Computed values

Crystal; Space group; Case; Theory; Remark; Result; experimental value
Ta5Mo4Co; P4/mmm; -; MACE-MPA-0 (machine-learned potential); -; lowest q = 0 optical phonon frequency ν_opt (minus sign if imaginary) 36.46 cm-1; -
Mg₆In₂N (magnesium indium nitride); Fm-3m; V_In⁰ center, 72-atom cell, from the pure elements; r²SCAN+D3(BJ)-ATM; -; E_form 1.01 eV; -
SnZrS₃Se; P3m1; Ta_Zr center (site 2 of 2), 1 in 6; rev-vdW-DF2; -; ΔE_sub 1.96 eV; -
TeP₂O₆F₂; P-3; isolated sheet, 1 layer; PBEsol+D3(BJ); -; EA 3.25 eV; -
HfMoSb₄ (hafnium molybdenum antimonide); Cm; Bi_Sb center (next to 3 Hf and 2 Mo), 1 in 32; r2SCAN; -; ΔE_sub 0.58 eV; -
intermetallic HfNi₆Ga₆; C2/m; -; r2SCAN; -; density of states within about 0.4 eV of the Fermi energy 0.562 states/eV per atom; -
intermetallic PdCu₂In; P4/mmm; V_Cu⁰ center, 32-atom cell, from the pure elements; PBEsol; -; E_form 0.53 eV; -
Sn5Pb3S2Se2Te4; I4mm; -; PBEsol; doubtful: the cell and its end members may not have kept one structure; Pb₄SSeTe₂–Sn₄SSeTe₂ mixing energy (P4mm endmembers as reference) -3.883 meV per atom; -
As4Te3S3; Cm; -; r²SCAN+D4; -; hole effective mass (harmonic mean over directions) 0.682 m_0; -
(001) Ag₂Ba₂S₂Se surface; C2/m; 17.8 Å film; HLE16; -; EA 2.96 eV; -
NaBa₃P (sodium barium phosphide); P6₃/mmc; -; r2SCAN; -; average volume per atom 55.0 A^3/atom; -
La₃AlO (lanthanum aluminum oxide); Pm-3m; V_Al⁰ center, 40-atom cell; r2SCAN; -; density of states within about 0.4 eV of the Fermi energy 0.705 states/eV per atom; -
Zr2Ti2C3; C2/m; (010) surface, 6.5 Å film; PBEsol; -; density of states within about 0.2 eV of the Fermi energy 0.678 states/eV per atom; -
tetragonal WO3; P4/ncc; Rh substituting for W, 25% Rh; r2SCAN; doubtful; cell spin magnetic moment 2.92 μB; -
intermetallic TaMo; P4mm; -; r²SCAN+SOC; -; density of states within about 0.2 eV of the Fermi energy 0.671 states/eV per atom; -
ordered Si₀.₅Ge₀.₅; P-6m2; As_Ge center (site 1 of 3), 1 in 24; PBEsol; -; ΔE_sub 0.33 eV; -
(110) intermetallic Pd₅Cu₄ surface; I4/mmm; 5.7 Å film; r2SCAN; -; "average nearest-neighbor distance ⟨dNN⟩ 2.604 angstrom; slab thickness d between the centres of the outermost atoms 3.783 angstrom; shortest interatomic contact 2.565 angstrom"; -
rhombohedral BiBaO₃; -; -; vdW-DF2; doubtful: it includes the strain energy of another functional's geometry; formation energy per atom -2.05 eV per atom; -
Bi₂Se₂Te; Cm; -; MACE-MPA-0+D3(BJ) (machine-learned potential); -; average volume per atom 30.3 A^3/atom; Bi2Se2Te (R-3m): volume = 29.43 Å³/atom (diffraction)
CaCoSb₂ (calcium cobalt antimonide); P4/nmm; (101) slab, 7.8 Å film; r2SCAN; -; "average nearest-neighbor distance ⟨dNN⟩ 2.742 angstrom; slab thickness d between the centres of the outermost atoms 6.717 angstrom; shortest interatomic contact 2.475 angstrom"; -
Hf₂AlGe₄ (hafnium aluminum germanide); P-4m2; Mo_Hf center, 1 in 8; r2SCAN; -; density of states within about 0.4 eV of the Fermi energy 0.268 states/eV per atom; -
CaRuO₃ (calcium ruthenium oxide); R-3c; -; HSE06; -; "density of states within about 0.2 eV of the Fermi energy 0.189 states/eV per atom; spin polarization P close to the Fermi level -100 %"; -
ZrNb2C3; Immm; -; SCAN+rVV10; -; density of states within about 0.4 eV of the Fermi energy 0.302 states/eV per atom; -
Y4Rh; I-42d; Co substituting for Rh, 1 in 6; HSE06; doubtful; "density of states within about 0.4 eV of the Fermi energy 0.768 states/eV per atom; spin polarization P close to the Fermi level 7.83 %; cell spin magnetic moment 5.525 μB; maximum site-projected spin moment 1.056 μB"; -